Simulation summary

## InGa4PSb4 in Cm
PBEsol results
remark: doubtful
shear modulus (Hill average): 30.58 GPa
Young's modulus (Hill average): 77.05 GPa
Poisson's ratio (Hill average): 0.260
Vickers hardness (empirical estimate): 4.617 GPa
longitudinal speed of sound in a polycrystal: 4.161 km/s
transverse speed of sound in a polycrystal: 2.370 km/s

## Al3P2As in Imm2, (010) surface, 5.9 Å film
PBE+D3 results
calculated smallest direct gap: 0.605 eV

## cadmium(II) chloride (CdCl2) in P-4m2, no. 115
HSE06 results
calculated widest gap near the Fermi level: 4.335 eV
calculated gap between filled and empty levels: 4.335 eV
measured: CdCl2 (R-3m): band gap 6.4 eV (single crystal, near-normal-incidence reflectance)

## Mg2SSe in R-3m, neutral Mg vacancy, 28-atom cell
PW91 results
calculated widest gap near the Fermi level: 2.271 eV
calculated gap between filled and empty levels: 0.000 eV

## scandium aluminate (ScAlO3) in R3c, no. 161
PBE results
volume: 10 Å³/atom
measured: ScAlO3 (Pnma): volume 9.30 Å³/atom (293 K, diffraction)

## Li4NH in I41/a, (001) surface, 7.4 Å film
LDA results
electron affinity: 1.7 eV

## iron disilicide (FeSi2) in P4/mmm, no. 123, B(i)^0 defect, 24 atoms/cell
r²SCAN results
remark: doubtful
net spin moment of the cell: 2.544 μB

## Ta2AsP in Imm2, no. 44, (010) face, 6.8 Å slab
PET-MAD-S 1.6 (machine-learned potential) results
surface energy: 2.6 J/m2

## 4H-ZnS in P63mc, (11-20) surface, 9.5 Å film
HSE06@PBE results
calculated smallest direct gap: 3.784 eV
measured: bulk ZnS (4H, P63mc): band gap 3.85 eV

## Sb8Se3S9 in Pm
PBE+D3(BJ) results
mean distance from Se to its nearest neighbour: 2.713 Å
mean distance from S to its nearest neighbour: 2.543 Å

## BiSb3Se2Te4 in Cm
PBE+D3(BJ) results
volume: 30 Å³/atom

## Mo3SeS5, 2D form
GFN1-xTB (tight binding) results
mean in-plane Young's modulus of the sheet: 78.22 N/m

## vanadium(II) fluoride (VF2) in P4_2/mnm, no. 136, H(i)^0 defect, 24 atoms/cell
LDA+U results
net spin moment of the cell: 23 μB
largest spin moment on one atom: 2.758 μB

## PdCo3Si8 in Cmmm, no. 65, V(Si)^0 defect (next to 4 Co and 6 Si), pure-element reservoirs, 24-atom supercell
r²SCAN results
formation energy: 2.6 eV

## BaSrZn2Ge2 in P-6m2, Y substituting for Ba, 1 in 4
PBE results
density of states within about 0.4 eV of the Fermi level: 0.429 states/eV per atom

## In2TeSe in P1, no. 1, As(Se) defect (site 3 of 4), site fraction 1/8
LDA results
remark: doubtful: it includes the strain energy of another functional's geometry
substitution energy: 1.3 eV

## rocksalt zirconium mononitride in Fm-3m, no. 225, Nb(Zr) defect, site fraction 1/16
r²SCAN+SOC results
remark: doubtful
density of states within about 0.4 eV of the Fermi level: 0.309 states/eV per atom

## niobium(V) oxide (Nb2O5) in P2_1/m, no. 11
HSE06@PBE results
calculated band gap: 4.7 eV
measured: Nb2O5 (phase not stated): band gap 3.4 eV (n-type)

## graphite (C) in P63/mmc, neutral H interstitial, 36-atom cell, from the pure elements
RPBE results
remark: doubtful: it includes the strain energy of another functional's geometry
formation energy: 1.8 eV

## WMo2C3 in Cm, no. 8, (010) face, 7.2 Å slab
r²SCAN results
surface energy: 3.7 J/m2

## K3Au3Sb2 in R-3m, no. 166
PBE results
formation energy: -0.5 eV/atom

## BaPbSO6 in F-43m, no. 216, (110) face, 8.8 Å slab
r²SCAN results
remark: doubtful: it includes the strain energy of another functional's geometry
surface energy: 0.5 J/m2

## ZIS (ZnIn2S4), Al(Zn) defect in a sheet, in-plane biaxial strain ε = +1.2%, substitution fraction 1/4
PBE+D3(BJ) results
remark: doubtful
work function: 3.8 eV

## Cs4SnGeI12 in R-3m, no. 166
PET-OMAD-S (machine-learned potential) results
formation energy: -1.0 eV/atom

## CdHg2Zn3Se3Te3 in P31m
revPBE results
elastic Debye temperature: 163.9 K

## niobium monohydride (NbH), (001)-oriented slab, approximately 8 Å thick, with F on the outermost H sites
optB88-vdW results
work function: 5.4 eV

## magnesium stannide (Mg2Sn) in P-62m, no. 189, (10-10) face, 4.9 Å slab
LDA results
work function: 3.8 eV

## Li2SiO3 in Cmc21
PBEsol results
highest zone-centre vibration of the computed cell: 1013 cm⁻¹

## AlB3SbAs3 in R3m
PBEsol+D3 results
remark: doubtful: it includes the strain energy of another functional's geometry
energy of mixing from AlB3Sb4 and AlB3As4 in the P-43m structure: 35.20 meV/atom

## Ge7C in P-43m, no. 215, B(C) defect, site fraction 1/4
PBEsol results
remark: doubtful
density of states within about 0.4 eV of the Fermi level: 0.144 states/eV per atom

## YScSi2O7 in C2, no. 5, O(i)^0 defect, 33 atoms/cell
HSE06 results
calculated widest gap near the Fermi level: 5.681 eV
calculated gap between filled and empty levels: 5.681 eV

## CuIn2 in C2/m, no. 12, (010) face, 5.2 Å slab
PBEsol results
work function: 4.3 eV